Compound; Space group; Case; Theory; Remark; Electron affinity [eV]; measured
Br1 P1 Ti1; P3m1; two-dimensional crystal, 5-layer slab; rVV10; doubtful; 4.34; -
Bi1 S1 Sc1 Te2; R3m; two-dimensional crystal, number of layers: 1; PBE+D3(BJ); doubtful; 4.86; -
Ge2 S1 Se1; P21/m; two-dimensional crystal, number of layers: 1; HSE06@PBE; -; 3.08; -
Ga2 Se1 Te1; P-3m1; two-dimensional crystal, 2-layer slab; r2SCAN+D4; doubtful; 4.45; -
Ge1 O4 Si1 (110) surface; C2221; d_slab = 15.0 Å; PBE0@PBE; -; 3.11; -
rhombohedral LiNbO3 (11-20) surface; R3c; d_slab = 5.2 Å; DFT-PBE; -; 3.33; LiNbO3 (R3c): electron affinity = 1.5 eV
orthorhombic CaTiO3; Pnma; (001) surface, 10.7 Å film; DFT-PBE; -; 3.33; -
cubic SrF2 (111) surface; Fm-3m; d_slab = 10.0 Å; DFT-PBEsol; -; 1.29; -
O5 Ta2 (010) surface; Cmmm; d_slab = 13.1 Å; LAK; -; 4.32; O5 Ta2 (phase not stated): electron affinity = 3.3 eV
Mg3 O4 Zn1 (11-20) surface; P3m1; d_slab = 8.2 Å; WC; -; 2.97; -
Mo3 Se2 Te6 W1; -; two-dimensional crystal; DFT (r2SCAN); doubtful; 4.59; -
brucite MgH2O2; -; two-dimensional crystal, number of layers: 1; PBE+rVV10L; -; 1.28; -
C1 Ca1 N2 (11-20) surface; R-3m; d_slab = 3.7 Å; DFT-PBE; -; 1.96; -
Zn3SSe2; Cmc21; (100) surface, 17.6 Å film; PBE+D3(BJ); -; 3.79; -
Lu1 Nb1 O4 (001) surface; P2/c; d_slab = 10.5 Å; AM05; -; 4.01; -
zincblende GaP (110) surface; F-43m; d_slab = 5.8 Å; DFT (LDA); -; 5.26; electron affinity = 3.74 eV ((110) face, photoemission ionisation energy less the band gap)
Sb4 Se3 Te3 (010) surface; C2/m; d_slab = 4.1 Å; DFT-PBE; -; 3.74; -
N1 Sc1; -; thin (001)-oriented layer, approx. thickness 11 Å, In instead of the outermost Sc; WC; -; 3.91; -
lithium niobate-type ZnGeO3 (11-20) surface; -; d_slab = 10.2 Å; PBE+D3; -; 5.94; -
1T-SnSe2; P-3m1; sheet, 1 layer; r2SCAN+rVV10; -; 5.27; SnSe2 (P-3m1): electron affinity = 5.18 eV (n-type)
Hg5 Se4 Te1 (100) surface; I-4m2; d_slab = 6.6 Å; hybrid DFT (HSE06); -; 4.35; -
B1 SrTe (110) surface; -; d_slab = 4.7 Å; DFT-PBE; -; 2.06; SrTe (Fm-3m): electron affinity = 2.4 eV (temperature dependence of conductivity and thermionic emission)
Sr2TiSnO6; I4/m; (100) surface, 11.3 Å film; WC; -; 3.46; -
F4 Fe1 Mg1 (100) surface; Cmmm; d_slab = 6.7 Å; DFT (r2SCAN); -; 4.40; -
Hf1 S6 Sn2; C2/m; two-dimensional crystal, number of layers: 1; PBE+D3(BJ); -; 5.56; -
Bi1 Sb1 (11-20) surface; R3m; d_slab = 6.7 Å; PBEsol+D3; -; 4.46; -
alpha-SnSe; -; two-dimensional crystal, number of layers: 1; rVV10; -; 3.55; SnSe (orthorhombic (GeS-type, Pnma)): electron affinity = 4.03 eV ((100) face, photoemission plus optical absorption)
ScInN2; P4/mmm; (110) surface, 4.5 Å film; DFT-PBE; -; 3.70; -
Al1 Ga1 O3 (11-20) surface; R3c; d_slab = 9.9 Å; PBE+D3; -; 4.93; -
B1 N1; P-6m2; two-dimensional crystal, 4-layer slab; revPBE; doubtful; 1.36; B1 N1 (cubic, F-43m): electron affinity = -0.3 eV
alpha-GaGeTe; -; two-dimensional crystal, 2-layer slab; PBE+D2; -; 4.13; -
3R-MoS2; R3m; sheet, 5 layers; hybrid DFT (HSE06); doubtful; 4.00; MoS2 (P63/mmc): electron affinity = 4 eV